Simulation summary

Nb3MnP4 (P-6m2, no. 187) by r²SCAN+rVV10 -> maximum local moment m_max 3.03 μB, μ0M 0.00 T, magnitude of the spin polarisation of the Fermi-level density of states 0.00 %, E(lowest non-FM order) − E(FM) -36 meV per magnetic atom
BiRhRuO6 (Pc) by r²SCAN+rVV10 (remark: the magnetic order is undecided) -> maximum local moment m_max 1.29 μB, μ0M 0.08 T, magnitude of the spin polarisation of the Fermi-level density of states 8 %, E(lowest non-FM order) − E(FM) -135 meV per magnetic atom
GdTaB4 (P6/mmm) by r2SCAN -> maximum local moment m_max 7.02 μB, μ0M 0.00 T, magnitude of the spin polarisation of the Fermi-level density of states 0.00 %, E(lowest non-FM order) − E(FM) -6 meV per magnetic atom
MoIrAl3 (I4mm) by r2SCAN (remark: the magnetic order is undecided) -> maximum local moment m_max 1.05 μB, μ0M 0.24 T, magnitude of the spin polarisation of the Fermi-level density of states 37 %, E(lowest non-FM order) − E(FM) 1 meV per magnetic atom
CoMoN2 (P63/mmc, no. 194) by r2SCAN (remark: the magnetic order is undecided) -> maximum local moment m_max 2.37 μB, μ0M 0.00 T
RbN (I41/amd, no. 141) by r2SCAN -> maximum local moment m_max 0.15 μB, μ0M 0.00 T, magnitude of the spin polarisation of the Fermi-level density of states 0.00 %
Ba2Mn2Be2As2Te3 (I-4m2) by r²SCAN+rVV10 -> maximum local moment m_max 3.90 μB, μ0M 0.00 T, E(lowest non-FM order) − E(FM) -465 meV per magnetic atom
Mn2Co2Al3 (I4/mmm) by r2SCAN -> maximum local moment m_max 3.14 μB, μ0M 0.00 T, magnitude of the spin polarisation of the Fermi-level density of states 0.00 %, E(lowest non-FM order) − E(FM) -41 meV per magnetic atom
W9O3N13 (Cm) by HSE06 -> maximum local moment m_max 0.38 μB, μ0M 0.05 T, E(lowest non-FM order) − E(FM) 0.0 meV per magnetic atom
ZrMnAs2 (P-3m1, no. 164) by r2SCAN -> maximum local moment m_max 3.95 μB, μ0M 0.00 T, magnitude of the spin polarisation of the Fermi-level density of states 0.00 %, E(lowest non-FM order) − E(FM) -17 meV per magnetic atom
Mg2ZrO3 (P31m, no. 157) by r2SCAN -> maximum local moment m_max 0.31 μB, μ0M 0.00 T, magnitude of the spin polarisation of the Fermi-level density of states 0.00 %, E(lowest non-FM order) − E(FM) -6 meV per magnetic atom
MoMnSb2 (P3m1) by r²SCAN+rVV10 -> maximum local moment m_max 3.97 μB, magnitude of the spin polarisation of the Fermi-level density of states 7 %
Ba3Mn2O8 (R-3m, no. 166) by r²SCAN+U -> maximum local moment m_max 1.53 μB, μ0M 0.00 T, E(lowest non-FM order) − E(FM) -2 meV per magnetic atom
Zn3NiS5 (Pmn21, no. 31) by r²SCAN+rVV10 -> maximum local moment m_max 1.38 μB, E(lowest non-FM order) − E(FM) -101 meV per magnetic atom
Na3Mn2P3 (Pmma, no. 51) by r2SCAN -> maximum local moment m_max 3.67 μB, μ0M 0.00 T, E(lowest non-FM order) − E(FM) -444 meV per magnetic atom
K4FeTe3 (P1, no. 1) by r2SCAN (remark: the magnetic order is undecided) -> maximum local moment m_max 3.43 μB, μ0M 0.04 T, magnitude of the spin polarisation of the Fermi-level density of states 100 %, E(lowest non-FM order) − E(FM) -7 meV per magnetic atom
LiBa3RuNb4O15 (Pmc21, no. 26) by r2SCAN (remark: the magnetic order is undecided) -> maximum local moment m_max 0.62 μB, magnitude of the spin polarisation of the Fermi-level density of states 66 %
Ba2V2Se5 (P-1, no. 2) by r2SCAN (remark: the magnetic order is undecided) -> maximum local moment m_max 2.19 μB, μ0M 0.00 T, magnitude of the spin polarisation of the Fermi-level density of states 0.00 %, E(lowest non-FM order) − E(FM) -1 meV per magnetic atom
FeRhAl2 (P4/mmm) by r2SCAN -> maximum local moment m_max 2.14 μB, E(lowest non-FM order) − E(FM) -25 meV per magnetic atom
NbV3Cr4Al4 (P4mm, no. 99) by r2SCAN -> maximum local moment m_max 2.15 μB, μ0M 0.00 T, magnitude of the spin polarisation of the Fermi-level density of states 0.00 %
D019 Fe3Ge (P63/mmc, no. 194) by r2SCAN -> maximum local moment m_max 2.67 μB, μ0M 1.81 T, magnitude of the spin polarisation of the Fermi-level density of states 25 %, E(lowest non-FM order) − E(FM) 66 meV per magnetic atom [measured: ordered moment 2 μB (hexagonal kagome, Mn3Sn type, for Fe), saturation moment per atom 1.43 μB (Ni3Sn type)]
MnSnVO6 (Pbcn) by r²SCAN+U+rVV10 (remark: the magnetic order is undecided) -> maximum local moment m_max 4.00 μB, μ0M 0.12 T, E(lowest non-FM order) − E(FM) -4 meV per magnetic atom
CrNbRuSe6 (P-1, no. 2) by r²SCAN+rVV10 (remark: the magnetic order is undecided) -> maximum local moment m_max 2.67 μB, μ0M 0.14 T, magnitude of the spin polarisation of the Fermi-level density of states 35 %, E(lowest non-FM order) − E(FM) 0.0 meV per magnetic atom
MnZnSb (P21/m) by r²SCAN+rVV10 -> maximum local moment m_max 3.60 μB, μ0M 0.00 T, magnitude of the spin polarisation of the Fermi-level density of states 0.00 %, E(lowest non-FM order) − E(FM) -13 meV per magnetic atom